Computed values

According to TASK, C₂₆H₁₈Se₂ (P1̄) (at 0.5 GPa) (remark: doubtful) has an electron effective mass m* of 6.79 mₑ. At the DFT-LDA level, CuLi₂Cl₃ (I4/mmm) shows an electron effective mass m* of 0.38 mₑ. According to r²SCAN, baddeleyite (ZrO₂) (+1.5% [010]/[100] shear strain) has an electron effective mass m* of 1.57 mₑ. At the r²SCAN level, InAlSb2 (R3m) (+1% biaxial strain in the (0001) plane) shows an electron effective mass m* of 0.06 mₑ. According to r²SCAN, BaS (Pm3̄m) (at 6 GPa) has an electron effective mass m* of 0.35 mₑ. At the GLLB-SC level, Zn₃Cd₂MgS₆ (P3m1) shows an electron effective mass m* of 0.20 mₑ. In the lab, GaSe (phase not stated) shows an electron mass of 0.17 m_e (in the basal plane, direct-gap conduction band minimum). According to rev-vdW-DF2, 4H-GaSe has an electron effective mass m* of 0.10 mₑ. According to r²SCAN, TaLaN₂O (Fmmm) (-0.75% biaxial strain parallel to (001)) has an electron effective mass m* of 0.39 mₑ. At the r²SCAN level, LuCaLiF₆ (P3) (+1.6% uniaxial strain parallel to [11̄00]) (remark: doubtful: the differences between the cells may be largely numerical noise or rounding) shows an electron effective mass m* of 0.59 mₑ. At the r²SCAN level, Zn₂Cd₂Se₃Te (C2) (+0.5% biaxial strain parallel to (001)) shows an electron effective mass m* of 0.10 mₑ. According to r²SCAN, Mg₂SiGeO₆ (P1) (+1.5% [001] uniaxial strain, lateral dimensions fixed) has an electron effective mass m* of 0.44 mₑ. According to r²SCAN, FeCsF₆ (R3̄m) (remark: doubtful: two programs disagree under PBEsol) has an electron effective mass m* of 6.16 mₑ. At the rev-vdW-DF2 level, CSe₂ (P4₂/mnm) (at 6 GPa) shows an electron effective mass m* of 0.47 mₑ. According to r²SCAN, Ag2CdGeSSe3 (Aem2) has an electron effective mass m* of 0.08 mₑ. According to TASK, delafossite ScCuO2 (R-3m) (+3% biaxial strain in the (11-20) plane) (remark: doubtful) has an electron effective mass m* of 0.75 mₑ. At the GLLB-SC level, CuLiRbAs (P2₁/m) (+1% biaxial strain parallel to (001)) shows an electron effective mass m* of 0.43 mₑ. According to HSE, B₂PAs (R3m) (-2.4% biaxial strain parallel to (101̄0)) has an electron effective mass m* of 0.30 mₑ. At the DFT-LDA level, GaAsAl₄N₂P₄ (Cm) shows an electron effective mass m* of 0.40 mₑ. At the rVV10 level, C₄H₄Br₂HgN₂ (C2/c) shows an electron effective mass m* of 0.56 mₑ. According to GLLB-SC, SnMgSeTe (P6₃mc) (remark: doubtful) has an electron effective mass m* of 0.37 mₑ. Measurements on unstrained ZnGaInO4 (R-3m) find an electron mass of 0.2 m_e (Seebeck coefficient against carrier density). At the GAM level, ZnGaInO₄ (R3m) (+1.5% biaxial strain parallel to (112̄0)) shows an electron effective mass m* of 0.18 mₑ. At the r²SCAN level, PdBa₂Se (R3̄m) shows an electron effective mass m* of 0.32 mₑ. According to r2SCAN+D3(BJ), La2GeBr2 (P-3m1) has an electron effective mass m* of 0.38 mₑ. As measured, SiO2 (amorphous) has an electron mass of 0.5 m_e (film, tunnelling effective mass, thermally grown thin oxide, Fowler-Nordheim tunnelling). According to HLE17, SiO₂ (Cc) has an electron effective mass m* of 0.60 mₑ. According to MS-B86bl, Ga₂In₄Se₅S (P3m1) has an electron effective mass m* of 0.15 mₑ. According to r²SCAN, Cu₂MgSiSSe₃ (Cm) (+1.6% biaxial strain parallel to (001)) has an electron effective mass m* of 0.19 mₑ. At the GGA-PBEsol level, Zn₆SSe₂Te₃ (Aem2) shows an electron effective mass m* of 0.10 mₑ. According to r²SCAN, BeO (P4₂/mnm) (+3% (100) biaxial strain, out-of-plane dimension fixed) has an electron effective mass m* of 0.54 mₑ. At the DFT-LDA level, HgSnPb₃S₅ (R3m) (remark: doubtful: the gap is so narrow that the bands may be inverted) shows an electron effective mass m* of 0.14 mₑ. According to TASK, YS₂ (C2/m) has an electron effective mass m* of 0.45 mₑ. At the r2SCAN+D3(BJ) level, C₄H₅NO₃ (P2₁2₁2₁) (at 3 GPa) (remark: doubtful) shows an electron effective mass m* of 5.22 mₑ. According to r²SCAN, Ti₂LaNaO₆ (P4/mmm) (-2% biaxial strain parallel to (100)) (remark: doubtful) has an electron effective mass m* of 0.65 mₑ.